First-principles data

Crystal	Space group	System	expt.	Theory	Result
KLaTc2O6	Pmma	transition: Néel	-	PBE force theorem, Monte Carlo	Néel temperature by the force theorem 586 K
cobalt nickel beryllium phosphide (Co3Ni2Be4P)	R-3m, No. 166	-	-	r2SCAN	energy of formation -0.33 eV/atom
LiH2PO2	C2/m	-	-	rev-vdW-DF2	energy of formation -1.42 eV/atom
CoMoO(PO4)	Imma	-	-	r2SCAN+U	computed least direct gap 2.87 eV
radium zinc tungsten oxide (Ra2ZnWO6)	P63mc, No. 186	-	-	r2SCAN	energy of formation -2.60 eV/atom
magnesium beryllium carbide (MgBe3C2)	P4/nmm, No. 129	-	-	r2SCAN+rVV10	volume 7.8 Å³/atom
FeCr(BO3)2	R-3, No. 148	transition: Curie	-	r2SCAN+U fit to orders, Monte Carlo	Curie temperature by the fit to orders 169 K
strontium molybdenum oxide (SrMoO4)	F-43m, No. 216	-	SrMoO4 (I41/a): density 4.662 g/cm³ (298 K)	r2SCAN	density 1.88 g/cm³; energy above competing phases 212 meV/atom; cohesive energy 5.69 eV/atom
thallium lead zirconium selenide (Tl2PbZrSe4)	C2/c, No. 15	-	-	HSE06	computed band gap 1.15 eV
cesium indium bromide (CsInBr3)	I4/m, No. 87	-	-	r2SCAN+rVV10	volume 36.9 Å³/atom
silver thallium telluride (Ag7Tl3Te4)	Pm, No. 6	-	-	PBE	density 8.29 g/cm³; cohesive energy 2.46 eV/atom; states at Fermi level 0.04 per eV per atom
CaBePF	P4/nmm, No. 129	-	-	AFQMC on cohesion (with the RPA's size correction)	cohesive energy by AFQMC 4.52 eV per atom; share of the cohesive energy that comes from correlation 29 %
KNaSiF6	F-43m	-	-	r2SCAN	electronic permittivity by r2SCAN 1.79
cesium potassium platinum phosphide (CsKPtP2)	Pc, No. 7	-	-	r2SCAN	energy of formation -0.58 eV/atom
lithium barium indium antimonide (LiBaInSb2)	I-4m2, No. 119	element: Ba	-	PBEsol, harmonic	root-mean-square displacement of Ba along one axis at 298 K by PBEsol 0.144 Å
ScFe4Al8 intermetallic	I4/mmm, No. 139	-	-	r2SCAN	net moment 0.51 μB/atom
yttrium ruthenium iridium boride (YRuIrB2)	F222, No. 22	-	-	PBE	energy of formation -0.68 eV/atom
yttrium niobium oxide (YNbO4)	P2/c, No. 13	gap: HSE06, wavelength: 589, thickness: 500	-	r2SCAN	computed Kane energy of the transition across the least direct gap 0.04 eV
Cs13Fe2O5	P2221	-	-	r2SCAN	density 2.68 g/cm³; energy above competing phases 70 meV/atom; cohesive energy 2.47 eV/atom; states at Fermi level 0.35 per eV per atom
Eu2AlO3N	I4mm, No. 107	-	-	r2SCAN	net moment 1.71 μB/atom
manganese tungsten bromide (MnWBr4)	C2, No. 5	-	-	r2SCAN+U+rVV10	density 5.26 g/cm³; energy above competing phases 222 meV/atom
beryllium nitride (Be3N2)	Pn-3m, No. 224	-	Be3N2 (Ia-3): volume 6.75 Å³/atom (diffraction)	r2SCAN	volume 6.7 Å³/atom
FeNiBe4	P4/mmm	-	-	r2SCAN	bulk modulus 150 GPa
vacancy-ordered double perovskite Rb2TeCl6	Fm-3m	-	-	HSE06	computed least direct gap 3.45 eV